DFT results

hexagonal ScRbO₂ (P6₃/mmc) by DFT-r2SCAN → crystal density 4.61 g/cm^3, energy relative to competing phases -27 meV/atom, cohesive energy of the solid 5.55 eV atom⁻¹
Mn3Pt (P63/mmc), (0001) surface by RPBE → O adsorption energy (RPBE) -1.08 eV, N adsorption energy (RPBE) -0.73 eV, RPBE adsorption energy of N relative to that of O 0.353 eV
Zr5Rh2In4 (Pbam) by DFT-r2SCAN → net magnetic moment μ 0.00 μB/atom
orthorhombic IrHf₃N(023) slab (Cmcm) by DFT-r2SCAN → work function φ 3.97 eV
tetragonal Ga₂ZnSiAs₄(102) slab (I-42m) by DFT-r2SCAN (remark: on (102), next to As and Ga) → H₂ dissociation barrier relative to the adsorbed molecule at the r2SCAN level 0.59 eV, r2SCAN activation energy for H₂ dissociation from the gas phase 0.543 eV, DFT-r2SCAN energy of side-by-side H₂ dissociation products -0.33 eV, DFT-r2SCAN transition-state energy for bond cleavage in H₂ 0.54 eV
triclinic PbCa₂Si₃O₉ (P-1) by r2SCAN+rVV10 → heat of formation -3.02 eV atom⁻¹
Ni2AlSi3 (P-4m2) by DFT-r2SCAN → bulk elastic modulus 165 GPa
Rb2AgNbSe4 (Fddd), (013) surface by r2SCAN+rVV10 → specific surface energy 0.27 J m-2
cubic YLiRb₂F₆ (Fm-3m) by DFT-r2SCAN → net magnetic moment μ 0.00 μB/atom
monoclinic neodymium niobate (C2/c) by DFT-HSE06 (remark: 4f moments left out) → net magnetic moment μ 0.00 μB/atom
hexagonal zinc selenide (P6₃mc) by G₀W₀@r2SCAN (with r2SCAN's spin-orbit coupling added) → computed direct QP gap (G₀W₀+SOC) 2.65 eV, computed G₀W₀+SOC gap difference Eg(direct) − Eg(fundamental) 0.00 eV
InNbO3 (C2/m) by DFT-HSE06 → net magnetic moment μ 0.00 μB/atom
triclinic PbSr₃I₈ (P-1) by DFT-HSE06 → computed Eg^dir 3.81 eV, computed band gap including spin-orbit coupling 2.89 eV
orthorhombic GaCdSbS (Pca2₁) by HSE06+D3 → heat of formation -0.44 eV atom⁻¹
1T-PtSe2 (P-3m1) by optB88-vdW → interlayer sliding barrier 6.27 meV Å⁻², sliding energy barrier (higher value if there are two interlayer gaps) 6.27 meV Å⁻²
orthorhombic Ga₂PdY (Cmcm) by DFT-r2SCAN → heat of formation -0.86 eV atom⁻¹
orthorhombic Co₃Fe₃Si₂ (Pmmm) by DFT-r2SCAN → atomic volume 10.9 Å³/atom
SrNi3 (P63/mmc) by DFT-r2SCAN → atomic volume 18.0 Å³/atom
orthorhombic boron nitride (Fmm2) by r2SCAN+rVV10 → atomic volume 8.9 Å³/atom [experimental value: BN (F-43m): volume = 5.91 Å³/atom (diffraction)]
Na2Re3Se6 (C2/c) by r2SCAN+rVV10 → net magnetic moment μ 0.00 μB/atom
monoclinic MnNi₁₅Sr₁₆O₄₈ (Cm) by r2SCAN+U (remark: the magnetic order is undecided) → net magnetic moment μ 0.04 μB/atom
tetragonal cesium neptunate (I4/mmm), neutral oxygen vacancy defect (VO), O-rich by r2SCAN+U → ΔEf 3.41 eV
rhombohedral Ti₃ON(10-11) slab (R3c) by DFT (LDA) → specific surface energy 2.61 J m-2
monoclinic Bi₅Se₅S₂ (C2/m) by r2SCAN+rVV10 → Wulff shape elongation 1.05, flatness of the crystal's equilibrium form 1.22, area fraction of the dominant facet family in the Wulff shape 23 %, Wulff-averaged surface energy 0.379 J m-2, energy of formation of a 5 nm nanocrystal -0.285 eV atom⁻¹, Wulff shape sphericity Ψ 0.93
TaMo4 (I4/m) by DFT-r2SCAN → net magnetic moment μ 0.00 μB/atom
cubic UPbF₆(210) slab (Fm-3m) by r2SCAN+rVV10 → E_vac − E_VBM 5.00 eV
cubic Nb₃Sb₂Te₅(111) slab (Pm-3m) by DFT-r2SCAN → work function φ 4.41 eV
orthorhombic Al₁₂FeMn (Amm2) by DFT-r2SCAN → rigidity modulus 71 GPa, Young modulus 173 GPa
monoclinic CdCu₂SiTeSe₃(010) slab (Cm) by r2SCAN+rVV10 → specific surface energy 0.64 J m-2
La2O2(O2) (C2/m) by an estimate of Ce³⁺'s light (PBEsol ΔSCF and a learned potential's force constants, scaled to measurement) → estimated Ce³⁺ 5d→4f emission energy 2.77 eV
tetragonal AuNb₄ (I4/m) by DFT-r2SCAN → atomic volume 17.9 Å³/atom
cubic RhAsS (P2₁3) by r2SCAN+rVV10 → computed Eg^dir 1.77 eV